Calculated properties

r2SCAN gives CdGeTeO₆ (P3̄1c, no. 163) an effective mass of electrons of 0.28 m0.
r2SCAN gives Cu2Ge2SSe3 (Cmmm) a ΔE_f of -0.1 eV atom⁻¹.
HSE06 gives HfNbCoSi₂ (C2/m, no. 12) (under biaxial strain of +1.5% in the (010) plane) a volume of 15 Å³/atom.
PBEsol gives MgBe2Zn2S5 (R3m) (remark: doubtful) an effective mass of electrons of 0.43 m0.
r2SCAN predicts that Hf₅Si₂N₃ (R3̄m, no. 166) has an electronic DOS in a window of about ±0.2 eV centered on the Fermi energy of 0.295 states/eV per atom.
PBEsol gives Ta₃Mo₅ (Imm2, no. 44) an electronic DOS in a window of about ±0.2 eV centered on the Fermi energy of 0.487 states/eV per atom, a Hill shear modulus of 108.8 GPa, an aggregate Young's modulus Y (VRH) of 285.9 GPa, a ν_VRH of 0.313, an isotropic aggregate V_P of 5.504 km/s and a transverse sound velocity v_t of the polycrystalline aggregate of 2.871 km/s.
PBEsol predicts that magnesium aluminate spinel (Fd3̄m, no. 227) (+1.5% uniaxial deformation along [111], cell otherwise fixed) (remark: doubtful: the k-mesh, or the interpolation on it, may be too coarse) has a photon energy at which the absorption coefficient reaches 10 μm⁻¹ of 5.672 eV.
As measured, ZrI2 (P21/m) has a volume of 31.61 Å³/atom (diffraction). r²SCAN+D3(BJ) gives zirconium diiodide (P3̄m1, no. 164) a volume of 31 Å³/atom.
PBEsol predicts that InAl4P4As (I-4) has a lowest zone-center optical phonon frequency (negative if imaginary) of 99.24 cm^-1, an orientationally averaged electronic relative permittivity ε_r,∞ of 9.043 and a long-wavelength refractive index n_∞ averaged over polarisation directions of 3.007.
PBEsol predicts that CdZn7S8 (P3m1) has a volume of 20 Å³/atom.
HSE06+D3(BJ) predicts that C6H22Br4N2Sn (P-1) (on the lattice of C6H22Cl4N2Sn) has a calculated minimum direct band gap of 5.238 eV.
rVV10 predicts that CrRuTe (Cmcm) (at 4 GPa) has a volume of 19 Å³/atom.
HSE06 gives TaPtNi2Al4 (R3m) a ΔE_f of -0.6 eV atom⁻¹.
PET-OMat-S (machine-learned potential) predicts that Ga7N2P5 (I-4m2) (+2.25% uniaxial strain along [001]) has an energy relative to the unstrained structure of 2.930 meV atom⁻¹ and an applied uniaxial stress (σ > 0 for tension) of 2.313 GPa.
PET-OMat-S (machine-learned potential) predicts that Ga2Al3BN6 (R3) has a lowest zone-center optical phonon frequency (negative if imaginary) of 182.1 cm^-1.
PBEsol predicts that K4Na2SbBi (P-6m2) (-3.6% uniaxial strain along [1-100]) has an energy relative to the unstrained structure of 4.842 meV atom⁻¹ and an applied uniaxial stress (σ > 0 for tension) of -1.122 GPa.
PET-OMAD-S (machine-learned potential) predicts that PbHg₃Se₃Te (Pmm2, no. 25) has a ΔE_f of -0.2 eV atom⁻¹.
BEEF-vdW gives MnBeSe₂ (I4̄2d, no. 122) (remark: not the ground state) a ΔE_f of -0.6 eV atom⁻¹.
PBEsol gives RbK2Ag3C6 (C2/m) a calculated minimum direct band gap of 2.577 eV.
rVV10 gives ordered Tl₂S₀.₅Se₀.₅ (C2/m, no. 12) (under biaxial strain of -2.4% in the (010) plane) a volume of 31 Å³/atom.
HSE06 predicts that LaSr₃Pd (I4mm, no. 107) (remark: doubtful: the average over energy may be far from the value at the Fermi level itself, and can even change the other way) has an electronic DOS in a window of about ±0.2 eV centered on the Fermi energy of 0.834 states/eV per atom.
r2SCAN predicts that Zn4Hg2S5Se (P3m1) has an orientationally averaged effective hole mass (harmonic average) of 0.250 m0.
BEEF-vdW predicts that Ge₁₃C (I4̄m2, no. 119) has an electronic DOS in a window of about ±0.4 eV centered on the Fermi energy of 0.089 states/eV per atom.
r2SCAN predicts that In₂CS (I4̄2d, no. 122) (+4.5% uniaxial strain parallel to [110]) has a volume of 21 Å³/atom.